| formula | symmetry | system | experiment | functional | remark | result |
|---|---|---|---|---|---|---|
| Li3BiSe2Br2 | R-3m, No. 166 | - | - | r²SCAN | - | electronic permittivity 6.51 |
| LiH | P6_3/mmc, No. 194 | temperature: 600, doping: 20 | - | a constant relaxation time in r2SCAN with spin-orbit coupling | - | Seebeck coefficient with 10²⁰ electrons per cm³ at 600 K from the bands alone -233 μV/K; Seebeck coefficient with 10²⁰ holes per cm³ at 600 K from the bands alone 363 μV/K |
| BiBO3 | Cc, No. 9 | - | - | r²SCAN | - | density-of-states mass of the electrons 0.91 mₑ; electron mass in the lightest direction 0.79 mₑ; electron mass in the heaviest direction 1.16 mₑ; electrons' distance to the next band at their edge 0.94 eV; density-of-states mass of the holes 4.83 mₑ; hole mass in the lightest direction 1.01 mₑ |
| Cd5Te4Cl2 | C2/c, No. 15 | - | - | r2SCAN+rVV10 | - | volume 31.7 Å³/atom |
| B2 YAg | - | - | - | r²SCAN | - | density 6.86 g/cm³; energy above competing phases -43 meV/atom; cohesive energy 3.82 eV/atom; states at Fermi level 0.56 per eV per atom |
| ZrBeSi | I4_1md, No. 109 | - | - | PBEsol, fully quasi-harmonic | - | mean linear thermal expansion at 300 K in the full quasi-harmonic approximation by PBEsol 7.3 10⁻⁶/K |
| Tl2BaTe2 | R-3m, No. 166 | - | - | r2SCAN+rVV10 | - | density 6.97 g/cm³; energy above competing phases 19 meV/atom; cohesive energy 3.42 eV/atom |
| Cs3GeI3Br2 | Cmcm, No. 63 | - | - | r2SCAN+rVV10 | - | density 4.09 g/cm³; energy above competing phases 16 meV/atom; cohesive energy 2.95 eV/atom |
| Zn8Ga | R-3m, No. 166 | - | - | r²SCAN | - | volume 14.7 Å³/atom |
| NiIrH6 | P-1 | - | - | r²SCAN | - | density 7.92 g/cm³; energy above competing phases 168 meV/atom; cohesive energy 3.06 eV/atom; states at Fermi level 0.16 per eV per atom |
| KPbHS2 | R3m, No. 160 | - | - | HSE | - | calculated least direct gap 3.06 eV |
| GaAlSe3 | Cc, No. 9 | - | - | r2SCAN+rVV10 | - | formation energy -0.84 eV/atom |
| NbP5O15 | C2, No. 5 | - | - | a learned potential, on a structure that the potential relaxed and DFT didn't | - | volume by a learned potential, on a structure that it relaxed and DFT didn't 13.54 Å³ per atom; formation energy by a learned potential, on a structure that it relaxed and DFT didn't -2.358 eV per atom; energy above rivals by a learned potential, on a structure that it relaxed and DFT didn't 61 meV per atom |
| Sc2ZrAs | I-4, No. 82 | - | - | r²SCAN | the magnetic order is undecided | magnetic moment 0.19 μB/atom |
| delafossite LaCuO2 | R-3m | element: Cu | highest zone-centre phonon 652 cm⁻¹ (3-layer polytype, powder, Raman) | PBEsol, harmonic | - | lowest optical phonon at Γ (negative if imaginary) by PBEsol 114 cm⁻¹; highest phonon at Γ without the LO shift by PBEsol 649 cm⁻¹; lowest phonon among the waves that double the cell (negative if imaginary) by PBEsol 20 cm⁻¹; most imaginary phonon (negative, or 0 if there is none) by PBEsol 0 cm⁻¹; top of the phonon spectrum by PBEsol 706 cm⁻¹; mean phonon frequency by PBEsol 268 cm⁻¹ |
| SrBi2O6 | P-31m | - | optical gap 1.93 eV (diffuse reflectance) | HSE | - | calculated band gap 2.53 eV |